Simulation summary

crystal; symmetry; system; functional; remark; result; experimental value
Sr2Ag3In; Cm; -; r2SCAN+rVV10; -; volume 26.0 Å³/atom; -
TiHf4C5; No. 166; -; r²SCAN; -; energy of formation -1.04 eV/atom; -
BaGa2B2O7; Cmcm; -; DD-r2SCANH with spin-orbit coupling; -; theoretical band gap 7.89 eV; -
yttrium aluminum garnet (Al5Y3O12); -; -; r²SCAN; -; energy of formation -3.58 eV/atom; formation enthalpy = -7177 kJ/mol (298 K, calorimetry)
TaCrSe5; No. 11; -; r2SCAN+rVV10; the magnetic order is undecided; net moment 0.41 μB/atom; -
MoTaN2; No. 59; Vac_N⁰ defect, N-rich; r²SCAN; -; defect formation energy 0.00 eV; -
Zn2BaO3; No. 71; -; HSE; -; theoretical band gap 3.16 eV; -
Mo3N2; No. 166; Fe as a dilute alloying solute; GGA-PBEsol; -; "heat of solution of Fe 0.66 eV; heat of solution of Fe at saturation 0.81 eV; change of volume by one atom of Fe -5.1 Å³"; -
YMnAl; Imma; (121) surface; r²SCAN; -; work function 3.48 eV; -
SnPb4Te5; No. 166; -; a search for surface states (r2SCAN+rVV10); -; "theoretical reach of empty surface states into the gap 0.00 eV; theoretical reach of filled surface states into the gap 0.00 eV; theoretical part of the gap that surface states fill 0.00 eV"; -
AgLaCaF6; No. 143; -; PBE0; -; net moment 0.00 μB/atom; -
Ga4GeC4(0001); No. 186; -; band alignment in G0W0 (on r2SCAN's bands); -; "ionisation energy by G0W0 at the most stable face 4.03 eV; electron affinity by G0W0 2.45 eV"; -